We ran DD-RSH-CAM on Mg$_{4}$NiO$_{5}$ [C2/m] (spins up-up-down) and found that its net spin moment is 0.1 μB per atom. When FeB [Pnma] (spins up-down-up-down) is calculated with DFT-r2SCAN, the net spin moment is 0.0 μB per atom. In the lab, FeB (Pnma) shows a saturation moment per atom of 0.549 μB (powder, magnetometry). We ran DFT-HSE06 on KUCuS$_{3}$ [Cmcm] (+1% uniaxial strain along [001]) and found that its net spin moment is 0.3 μB per atom. We ran DFT-r2SCAN on Cr2Fe [Cmcm] and found that its net spin moment is 0.7 μB per atom. We ran DFT-r2SCAN on Co$_{2}$CuIn$_{2}$ [I4/mmm] (-1.2% uniaxial strain along [100]) and found that its net spin moment is 0.7 μB per atom. When NbFeNi [Pma2] is calculated with DFT-HSE06, the net spin moment is 1.4 μB per atom. When BaFeSeO6 [P312, no. 149] (cell parameters taken from BaFeTeO6) is calculated with DFT-HSE06, the net spin moment is 0.2 μB per atom. We ran HISS on Cr$_{4}$Co$_{2}$CAs [P-3m1] (on the lattice of Cr4Zn2CAs) and found that its net spin moment is 2.6 μB per atom. When Fe$_{2}$Sn [P-3m1] is calculated with revTPSS, the net spin moment is 1.7 μB per atom. When CoAg [R-3m] (spins alternating (11-20) planes) is calculated with DFT-PBEsol, the net spin moment is 0.0 μB per atom. We ran vdW-DF2 on ScHf$_{2}$Fe$_{9}$ [R-3m] and found that its net spin moment is 0.9 μB per atom. We ran DFT (LDA) on CoBiO3 [Pm-3m] and found that its net spin moment is 0.3 μB per atom.